silver (Ag) in R-3m, No. 166, (0001) face, film 7.3 angstroms in thickness by DFT-PBEsol => calculated bandgap 0.00 eV; vs measured: bulk Ag (Fm-3m): band gap 0 eV (a metal, no gap)
Y2ScInN4 in Cm, No. 8 by PET-MAD-S 1.6 (machine-learned potential) => bulk modulus 168 GPa
InGa3Te2Se2 in P3m1, No. 156 by PBE+D3(BJ) => calculated energy gap between occupied and unoccupied states 0.000 eV
CuZnAl4 in I422, No. 97 by DFT-PBEsol => V/N 15.2 A^3/atom
MoW2Re in Ama2, No. 40 by DFT-PBE => V/N 15.9 A^3/atom
(11-20) YAlN2 surface in R3m, No. 160, film 6.8 angstroms in thickness by DFT-PBEsol (remark: doubtful: it includes the strain energy of another functional's geometry) => E_surf 0.95 J/m²
lautite (CuAsS), (010) face, film 5.6 angstroms in thickness by DFT (r2SCAN) => mean nearest-neighbour (NN) spacing 2.193 Å, separation of the film's two opposite outermost atomic planes 4.059 Å, shortest interatomic distance 2.149 Å
C49 zirconium disilicide by PET-OMAD-S (machine-learned potential) => V/N 16.3 A^3/atom; vs measured: volume 16.79 Å³/atom (diffraction)
gold(I) bromide (AuBr) in Fddd, No. 70, S_Br center, 6.25% S doping, +2% biaxial strain in the (110) plane by DFT-PBE => lattice parameter a 9.254 Å, b 10.14 Å, length of lattice vector c 10.92 Å, doped-site bond distance d_avg, averaged over the 2 nearest neighbours 2.240 Å, relative change in volume per atom -1.179 %
Sn2GeTe3 in C2/m by DFT (LDA) => V/N 28.6 A^3/atom
Ga3Al3N5P in P3m1, No. 156, O_N center (site 3 of 5), 1 out of 15 by DFT-PBEsol => electronic DOS in a window of about ±0.4 eV centered on the Fermi energy 0.133 states/eV per atom
indium bismuthide (InBi) in P4/nmm, No. 129 by DFT (LDA) (remark: doubtful) => electronic DOS in a window of about ±0.2 eV centered on the Fermi energy 0.301 states/eV per atom
Ga5P2As3 in Cm, (010) surface, 7.9 Å film by PBEsol+D3 => electron affinity 4.14 eV
AgInI4 in P2/m, No. 10 by PBE+D3 => frequency of the lowest Γ-point optical mode (negative values denote imaginary frequencies) 41.37 cm^-1
aluminum sulfide (Al2S3) in R-3c, No. 167, (0001) face, film 5.4 angstroms in thickness by DFT-PBEsol => mean nearest-neighbour (NN) spacing 2.239 Å, separation of the film's two opposite outermost atomic planes 2.933 Å, shortest interatomic distance 2.194 Å
SnSi2Ge3 in P3m1, No. 156, neutral V_Si center (next to 1 Ge and 3 Si), 24-site supercell by optB88-vdW => electronic DOS in a window of about ±0.4 eV centered on the Fermi energy 0.229 states/eV per atom